Simulation summary

Task: estimate the rev-vdW-DF2 result for WSTe in Aem2 (in the unit cell of HfSTe).
Answer: calculated band gap E_g 0.0 eV

Task: estimate the BLYP result for SrAu2GaAl in I-4m2 (on the lattice of SrPt2GaAl).
Answer: calculated band gap E_g 0.0 eV

Task: estimate the GFN1-xTB (tight binding) result for Nb4WSe10 in R3m (+3% biaxial strain in the (0001) plane).
Answer: calculated band gap E_g 0.0 eV

Q: What does r²SCAN give for cinnabar mercury(II) telluride (uniaxial [0001] strain of -3.6%, laterally clamped)?
A: The calculated band gap E_g is 0.8 eV.
In the lab, unstrained HgTe (phase not stated) shows a band gap of 0.0 eV (zero-gap material).

Task: estimate the HSE06 result for CsScTe2 in P63/mmc (in the unit cell of RbScTe2).
Answer: calculated band gap E_g 1.6 eV

Task: estimate the PBEsol result for thallium lead triiodide (TlPbI3) in Cmcm (biaxial ε_∥ = +1.2%, (001) plane).
Answer: calculated band gap E_g 1.9 eV
Measurements on unstrained TlPbI3 (Cmcm) find a band gap of 2.3 eV.

Q: What does HSE06 give for CuFe4AlTe8 in P-42m (remark: not the ground state)?
A: The calculated band gap E_g is 0.0 eV.

Task: estimate the HSE06 result for CaPbSn2O6 in P4/mmm.
Answer: calculated band gap E_g 3.3 eV

Q: What does HSE06 give for CaCo2O3 in Cmmm (remark: doubtful: the run may have ended in a false, metastable or unconverged electronic or spin state)?
A: The calculated band gap E_g is 0.0 eV.

Q: What does vdW-DF3-opt2 give for C2HgN2O2 in Cmce (pressurized to 4.5 GPa)?
A: The calculated band gap E_g is 3.5 eV.
Measurements on C2HgN2O2 (Cmce) at ambient pressure find an optical gap of 4.4 eV (optical measurement).

Task: estimate the HSE06 result for AuSi4As2 in C2/m.
Answer: calculated band gap E_g 0.0 eV

Task: estimate the HSE06 result for KBiN2 in Fd-3m (in the unit cell of KTaN2).
Answer: calculated band gap E_g 0.5 eV

Task: estimate the r²SCAN result for Ni2CoCuIn2 in P3m1 (+3% biaxial strain in (0001), no Poisson relaxation).
Answer: calculated band gap E_g 0.0 eV

Q: What does HSE06 give for Pb2ZnSeTe2 in I4/mmm?
A: The calculated band gap E_g is 0.5 eV.

Q: What does Hartree-Fock give for 2H-silver aluminium oxide (strained +3.6% in shear between [11-20] and [1-100])?
A: The calculated band gap E_g is 10.9 eV.
Experiment gives unstrained AgAlO2 (orthorhombic β, Pna21) a band gap of 2.95 eV.

Task: estimate the HSE12s result for cadmium silicon diphosphide (CdSiP2) in I-42d.
Answer: calculated band gap E_g 2.0 eV
When it is measured, the band gap is 2.1 eV (chalcopyrite, 77 K, pseudodirect).

Q: What does HSE06 give for B6P2AsSb3 in P3m1?
A: The calculated band gap E_g is 0.7 eV.

Task: estimate the PBEsol result for C4H10Cl2N6O4Zn in P21/c (at 4 GPa).
Answer: calculated band gap E_g 4.4 eV

Task: estimate the PBEsol result for LaMn2Si2N in Cmmm (-1% uniaxial strain along [100]).
Answer: calculated band gap E_g 0.0 eV

Task: estimate the MVS result for Sc4AsTe4 in I4/m.
Answer: calculated band gap E_g 0.0 eV

Q: What does HSE06 give for YSbCu2Te4 in P2/m?
A: The calculated band gap E_g is 1.6 eV.

Q: What does HSE06 give for Co6NiTa2V2 in P3m1?
A: The calculated band gap E_g is 0.0 eV.

Q: What does TASK give for HgCd3Se3Te in P3m1 (in the unit cell of HgZn3Se3Te)?
A: The calculated band gap E_g is 1.0 eV.

Task: estimate the HSE06+D3(BJ) result for C12H10P2Te2 in P1.
Answer: calculated band gap E_g 1.5 eV